First-principles data

| Crystal | Symmetry | Case | Method | Theoretical energy band gap [eV] | experiment |
|---|---|---|---|---|---|
| K₂HSBr | P2₁/m | - | HSE | 4.5 | - |
| Fr₂PdH₆ | Fm3̄m | - | RS-DDH | 5.8 | - |
| tetragonal GeAs | - | - | GGA-PBEsol | 0.0 | GeAs (monoclinic layered, C2/m): band gap 0.8 eV (single crystal, 77 K, scanning tunnelling spectroscopy) |
| MgLu₂GeO₆ | R3 | +1.2% biaxial strain in the (0001) plane | revPBE0 | 6.6 | - |
| HfSnS₄ | P3m1 | -0.75% biaxial strain in the (0001) plane | evGW0@r2SCAN | 2.3 | - |
| RbGaGeCl6 | P312 | - | TPSSh | 3.7 | - |
| ZnCuAg₄ | C2/m | - | optB86b-vdW | 0.0 | - |
| Ba₄Hf₃O₁₀ | I4/mmm | +2.25% shear strain between [100] and [001] | HSE | 5.2 | - |
| Rh₃Pt | Pm3̄m | - | HSE | 0.0 | - |
| KNaTiWN4 | I-4 | - | r2SCAN-L | 2.4 | - |
| Bi₂O₂Se | I4/mmm | at 5 GPa | DD-r2SCANH | 1.3 | - |
| In₃GaP₃As | Cm | - | HSE | 1.1 | - |
| Ni₂GeO₆ | C2/m | - | HSE | 2.7 | - |
| Sn₈Si₇C | R3m | - | GGA-PBEsol | 0.0 | - |
| Pb3Sn3S4Se2 | P3m1 | -1% uniaxial strain along [0001] | HSE | 0.3 | - |
| TiSi₃C₄ | Amm2 | +2.25% uniaxial strain along [010], other dimensions held | HSE | 2.3 | - |
| A15 Fe | Pm-3n | +2.4% biaxial strain in the (001) plane | PBEsol+DMFT | 0.0 | unstrained Fe (phase not stated): band gap 0 eV (a metal, no gap) |
| Ba₃Lu₂O₇ | I4/mmm | at 3 GPa | r²SCAN | 0.0 | - |
| Fe2Co3Ge | P-3m1 | -3% uniaxial strain along [0001] | r2SCAN+rVV10 | 0.0 | - |
| Nb₂Ti₂GeSi | P4mm | - | vdW-DF-cx | 0.0 | - |
| LiAgO₂ | C2/m | - | SCAN | 0.9 | - |
| ZrTiSi | I4/mmm | -1.2% biaxial strain in the (001) plane | HSE | 0.0 | - |
| InAlSb₂ | P4̄m2 | +1% biaxial strain in the (001) plane | mBEEF | 0.8 | - |
| MnRu2Sb | Fm-3m | - | r2SCAN+rVV10 | 0.0 | - |